[rigid-ion Morse (force field)] α-quartz GeO2 in P3121: volume per atom = 16.6 A^3/atom [lab value: volume 13.54 Å³/atom (298 K, diffraction)]
[GGA-PBEsol] anatase (O2Ti), shear strain of +1.5% between the [110] and [001] directions (remark: doubtful: the differences between the cells may be largely numerical noise or rounding): lowest optical phonon frequency at Γ (imaginary shown as negative) = 139.7 cm⁻¹
[SCAN] GeHf2 in I4/mcm, +3% equibiaxial strain in (100): DOS near EF (about ±0.2 eV) = 0.429 states/eV per atom
[GGA-PBE] AsAuTe2 in P3m1: E_f = 0.09 eV/atom
[MACE-MPA-0 (machine-learned potential)] hcp Cu: bulk elastic modulus = 130 GPa [lab value: Cu (Fm-3m): bulk modulus 140 GPa (293 K, soft)]
[PET-OMat-S (machine-learned potential)] TaMnFe in Amm2: bulk elastic modulus = 203 GPa
[GFN1-xTB (tight binding)] Pt3S6Se2Ti in P3m1, +1.2% equibiaxial strain in (0001): volume per atom = 17.3 A^3/atom
[PET-OMat-S (machine-learned potential)] Cu2In5 in I4/mmm, at a pressure of 8 GPa: volume per atom = 19.3 A^3/atom
[PET-MAD-S 1.6 (machine-learned potential)] N2TaW in P-6m2, -2.25% equibiaxial strain in (10-10): strain energy per atom = 20.29 meV atom⁻¹, mean in-plane stress σ∥ (positive = tensile) = -14.29 GPa
[GGA-PBEsol] tetragonal chalcocite (Cu2S), -0.5% [110] uniaxial strain: volume per atom = 14.1 A^3/atom [lab value: unstrained Cu2S (P43212): volume 15.02 Å³/atom (diffraction)]
[GGA-PBE] CoFe in Cmmm, at a pressure of 6 GPa: DOS near EF (about ±0.2 eV) = 0.880 states/eV per atom, average electron speed at the Fermi level = 3.667 10⁵ m/s, degree of spin polarisation around EF = -60.75 %, largest local magnetic moment (spin contribution) = 2.515 μB [lab value: Fe0.5Co0.5 (alloy) at ambient pressure: ordered moment 2.9 μB (for Fe, neutron diffraction)]
[HSE] rutile F2Zn: calculated lowest direct band-gap energy E_dir = 6.067 eV [lab value: band gap 7.0 eV]
[RPBE] zinc blende AlAs in F-43m, +1.5% [111] uniaxial strain: hole effective mass mh* harmonically averaged over directions = 0.239 m₀
[GGA-PBEsol] pyrite IrO2: polycrystalline shear modulus in the Voigt-Reuss-Hill approximation = 153.8 GPa, VRH Young's modulus = 399.1 GPa, elastic constant C11 = 499.6 GPa, elastic constant C12 = 241.6 GPa, elastic constant C44 = 173.0 GPa, Poisson's ratio from the Hill-averaged bulk and shear moduli = 0.297
[SevenNet-0 (machine-learned potential)] O3RuV in R3c (remark: not the ground state; doubtful: it relaxed to a cell whose proportions differ from the given one's by over 8%; without LO-TO splitting): ω_max(Γ) = 537 cm⁻¹
[PET-OMat-S (machine-learned potential)] In2PAs in P3m1, -1% uniaxial strain along [0001]: lowest optical phonon frequency at Γ (imaginary shown as negative) = 44.57 cm⁻¹
[SevenNet-l3i5 (machine-learned potential)] ordered Si0.5Ge0.5 in Pmm2: θD from the mean sound velocity = 379.2 K
[PET-OMAD-S (machine-learned potential)] ThCr2Si2-type As2LaPd2, -1% equibiaxial strain in (001): volume per atom = 18.9 A^3/atom
[GGA-PBEsol] As3CsSn4 in P4/mmm: E_f = -0.10 eV/atom
[GGA-PBE] Cl6Tl2W in Fm-3m: DOS near EF (about ±0.2 eV) = 1.213 states/eV per atom, polycrystalline shear modulus in the Voigt-Reuss-Hill approximation = 5.18 GPa, VRH Young's modulus = 13.73 GPa, elastic constant C11 = 17.97 GPa, elastic constant C12 = 10.76 GPa, elastic constant C44 = 6.60 GPa
[GFN1-xTB (tight binding)] rhombohedral Bi2Se3 in R-3m, -2% biaxial strain in the (0001) plane: strain energy per atom = 4.944 meV atom⁻¹, mean in-plane stress σ∥ (positive = tensile) = -1.577 GPa
[revTPSS] CNNbZr in R3m, with the lattice vectors of HfZrCN: DOS near EF (about ±0.2 eV) = 0.355 states/eV per atom, average electron speed at the Fermi level = 6.252 10⁵ m/s
[GLLB-SC] HgNa2O2 in I4/mmm (remark: doubtful): hole effective mass mh* harmonically averaged over directions = 2.295 m₀
[r²SCAN] AsCa3F3 in Pm-3m: volume per atom = 22.1 A^3/atom
[GGA-PBE] SnO2 in P42/nmc, on the lattice of ZrO2: bulk elastic modulus = 182 GPa [lab value: unstrained SnO2 (P42/mnm): bulk modulus 212.3 GPa (single crystal, 298 K, ultrasonic pulse superposition)]
[GGA-PBEsol] ordered Mg0.25Cd0.25Zn0.5S in P3m1, +1% equibiaxial strain in (0001): lowest optical phonon frequency at Γ (imaginary shown as negative) = 37.80 cm⁻¹, orientationally averaged electronic relative permittivity εr,∞ = 5.530, long-wavelength index of refraction (isotropic average) = 2.352
[WC] Cs2FBr in Fm-3m (remark: without LO-TO splitting): ω_max(Γ) = 115 cm⁻¹
[PBE0] B1 ClK: calculated lowest direct band-gap energy E_dir = 7.087 eV [lab value: band gap 8.5 eV (NaCl type)]
[MACE-MPA-0 (machine-learned potential)] BNi in Cmcm: volume per atom = 7.9 A^3/atom [lab value: volume 8.02 Å³/atom (diffraction)]
[PET-OMat-S (machine-learned potential)] TaWCu6 in P4/mmm: E_f = 0.32 eV/atom
[r²SCAN] AlLaSi in I41md, -1% equibiaxial strain in (001): calculated E_gap = 0.00 eV
[GGA-PBEsol] AlGa5P6 in Cm, +3% equibiaxial strain in (001): lattice parameter a = 14.71 Å, lattice parameter b = 3.954 Å, c lattice constant = 8.982 Å, crystal density = 3.718 g/cm³, average nearest-neighbor distance = 2.368 Å, minimum distance from Ga to its nearest neighbors = 2.353 Å